First-principles data

Compound	Space group	System	Functional	Remark	Result	observed
rutile SnO2	P42/mnm	+1.2% biaxial strain in the (110) plane	GGA-PBEsol	-	lowest q = 0 optical phonon frequency ν_opt (minus sign if imaginary) 116.2 cm⁻¹; orientation-averaged phonon thermal conductivity at 300 K 33.16 W/m·K; basal-plane (⊥ c) lattice thermal conductivity at T = 300 K 28.23 W/m·K; lattice contribution to the c-axis thermal conductivity at 300 K 43.03 W/m·K; direction-averaged lattice contribution to the thermal conductivity at 300 K with every element isotopically pure 34.71 W/m·K	unstrained SnO2 (P42/mnm): thermal conductivity 0.29 W/(cm K), or 29 W/(m K), thermal conductivity 98 W/(m K) (along c, 300 K); unstrained SnO2 (rutile, P42/mnm): thermal conductivity 55 W/(m K) (in the basal plane)
ordered Ta0.5Nb0.5Au5	C2/m	-	PET-OMat-S (machine-learned potential)	-	transverse acoustic velocity vT in polycrystalline form 1.299 km/s; Debye temperature from elastic constants 167.2 K	-
TaNbP4	P1	-	GAM	doubtful: it relaxed to a cell whose proportions differ from the given one's by over 8%	atomic volume 14.8 Å3/atom	-
Ag2HgGeTeSSe2	P1	-	MS1	-	atomic volume 27.2 Å3/atom	-
PdNi2InSb	P3m1	-	RPA@r2SCAN	doubtful: it includes the strain energy of another functional's geometry	formation energy per atom -0.26 eV atom⁻¹	-
Ni3Ag3Sn2	P-6m2	-	AM05	-	formation energy per atom 0.01 eV atom⁻¹	-
WSi2C3	P3m1	-	EV93	-	bulk resistivity × MFP, c direction 51.56 10⁻¹⁶ Ω m²	-
InAlN2	P3m1	-	OFR2	-	atomic volume 13.0 Å3/atom	-